DFT results

We ran PET-OMat-S (machine-learned potential) on CoCuO4 (I41md) (constrained to the IrCuO4 lattice) and found that its GH is 32.97 GPa, its E_VRH is 87.62 GPa, its c11 is 150.3 GPa, its c12 is 23.24 GPa, its c13 is 71.09 GPa and its c33 is 145.6 GPa. We ran SevenNet-l3i5 (machine-learned potential) on Pt2Pd5 (C2/m) (-2% (001) biaxial strain) and found that its V/N is 15.3 Å³/atom. When TiW2Mo3Co7 (R3m) is calculated with DFT-PBEsol, the average DOS within approximately ±0.4 eV of the Fermi level is 1.208 states/eV per atom, the degree of spin polarisation around EF is -4.21 % and the max. atomic spin moment ms is 0.693 Bohr magnetons. We ran DFT-PBEsol on MnPd5 (Amm2) and found that its longest Pd–neighbour distance in the first coordination sphere is 2.744 angstrom. When Pr2ZrO2 (I4/mmm) is calculated with DFT-r2SCAN (remark: doubtful: it relaxed to a cell whose proportions differ from the given one's by over 8%), the average DOS within approximately ±0.2 eV of the Fermi level is 1.093 states/eV per atom, the degree of spin polarisation around EF is 80.61 % and the max. atomic spin moment ms is 2.024 Bohr magnetons. Experimentally, unstrained S (Fddd) has a volume of 25.78 Å³/atom (diffraction). We ran HSE06+D3 on S (C2/c) (-1.5% (100) biaxial strain) and found that its V/N is 27.6 Å³/atom. When Mn4GeC2As (P-6m2) is calculated with DFT (LDA), the average DOS within approximately ±0.2 eV of the Fermi level is 0.791 states/eV per atom, the degree of spin polarisation around EF is -5.83 %, the max. atomic spin moment ms is 1.412 Bohr magnetons, the MAE per atom (> 0 for easy axis) is -0.015 meV per atom, the Ku is -0.235 MJ/m³ and the atomic orbital magnetic moment (most magnetic element) is 0.001 Bohr magnetons. When CrSeO6 (P4/mmm) is calculated with DFT-r2SCAN, the V/N is 11.5 Å³/atom. We ran r2SCAN+SOC on LaTaO4 (Pbca) (+1.2% (001) biaxial strain) and found that its me* is 0.69 m0. When Cu3AsTe4 (I-42m) is calculated with BEEF-vdW, the average DOS within approximately ±0.2 eV of the Fermi level is 0.374 states/eV per atom. When GaAlAs2 (P3m1) is calculated with MACE-MPA-0 (machine-learned potential), the V/N is 23.6 Å³/atom. We ran DFT-PBEsol on ZnCdGe2P2As2 (C2) (strained +4.5% in shear between [010] and [100]) and found that its energy difference ΔE with respect to the unstrained lattice is 7.164 meV per atom and its shearing stress is 2.284 GPa.